First-principles data

PBEsol predicts that a titanium atom occupying a vanadium lattice site (Ti_V) in monoclinic K2H2VOF5 [C2/c] (1 in 4) (remark: doubtful: the moment doesn't fit the electron count, so bands are partly filled on this k-mesh) has a total spin magnetic moment of the cell of 5.798 μ_B and a maximum atom-resolved spin moment of 1.683 μ_B.

PBEsol gives orthorhombic Au2In2Bi [Cmc21] a bulk modulus K of 69 GPa.

HSE06 predicts that a sulfur atom occupying a selenium lattice site (S_Se) (site 4 of 6) in monoclinic BiSb3Se6 [P21/m] (1 in 24) has a calculated max. energy gap near EF of 0.867 eV and a calculated HOMO-LUMO energy gap ΔEHL of 0.867 eV.

r2SCAN+SOC predicts that Cu substituting for Ag in Y5Rh2Ag [Fmmm] (1 in 4) (remark: doubtful: it includes the strain energy of another functional's geometry) has a substitution energy of 0.5 eV.

HSE06 gives a neutral missing vanadium atom (Va_V) (site 2 of 4) in cubic V15Al [Pm-3m] (32-atom cell, V-rich) (remark: doubtful: it includes the strain energy of another functional's geometry) a ΔEf of 2.3 eV.

HSE06 predicts that trigonal Ni2Zn2Ge(10-10) surface [P-3m1] (6.8 Å film) has a calculated E_gap of 0.0 eV.

BEEF-vdW gives orthorhombic Sc2NiAs [Amm2] (remark: doubtful: it includes the strain energy of another functional's geometry) a heat of formation of -0.9 eV per atom.

When SrAl2O4 (P21) is measured, the volume is 13.71 Å³/atom (diffraction). r2SCAN predicts that monoclinic SrAl2O4 [C2] has an atomic volume of 14 Å³/atom.

r2SCAN predicts that a neutral Al-on-Cu antisite (site 2 of 3) in Ti5Cu3Al2 [P3m1] (40-atom cell) has an average outward breathing displacement of the defect's nearest neighbours of 0.042 Å and a maximum atomic displacement in the host lattice of 0.124 Å.

HSEsol gives orthorhombic Co5GaB2 [Immm] (remark: doubtful: it relaxed to a cell whose proportions differ from the given one's by over 8%) a net magnetic moment μ of 0.9 μ_B/atom.

HSE06 gives Sr substituting for Nb in 1T-NbSe2 [P-3m1] (1 in 9) (remark: doubtful: it includes the strain energy of another functional's geometry) a substitution energy of 0.8 eV.

DD-RSH-CAM predicts that In2Al6P5As3 [P3m1] has a calculated max. energy gap near EF of 1.589 eV and a calculated HOMO-LUMO energy gap ΔEHL of 1.589 eV.